Q: What does revPBE give for pyrite-type NiS2 in Pa-3?
A: The a is 5.693 angstrom.
Measurements on NiS2 (Pa-3) find a = 5.676 Å (pyrite).

Task: estimate the DFT-r2SCAN result for cubic GeTe.
Answer: a 5.976 angstrom
In the lab, GeTe (Fm-3m) shows a = 6.01 Å (rocksalt).

Task: estimate the DFT-HSE06 result for C40 Si2V.
Answer: a 4.515 angstrom and unit-cell parameter c 6.317 angstrom
Measurements on it find a = 4.56, c = 6.36 Å (C40).

Q: What does LAK give for GaLiS2 in Pna21, orthorhombic?
A: The a is 6.587 angstrom, the unit cell dimension b is 7.881 angstrom and the unit-cell parameter c is 6.294 angstrom.
Experiment gives it a = 6.519, b = 7.872, c = 6.238 Å (diffraction, on the paper's own axes).

Task: estimate the r²SCAN+D4 result for scheelite-type IKO4.
Answer: a 5.708 angstrom and unit-cell parameter c 12.392 angstrom
As measured, IKO4 (I41/a) has a = 5.734, c = 12.655 Å (tetragonal).

Q: What does r²SCANh give for C15 NbCr2 in Fd-3m?
A: The a is 6.890 angstrom.
Experiment gives it a = 6.99 Å.

Q: What does BLYP give for HoNiSb in F-43m, cubic?
A: The a is 6.446 angstrom.
Measurements on it find a = 6.29 Å (diffraction).

Task: estimate the AM05 result for Magnéli phase O7V4.
Answer: a 5.380 angstrom, unit cell dimension b 6.646 angstrom, unit-cell parameter c 7.052 angstrom, unit cell angle ∠(b, c) 63.93 deg, ∠(a, c) 69.08 deg and γ 73.37 deg
Experiment gives it a = 5.504 Å (four-circle X-ray diffraction, on the paper's own axes).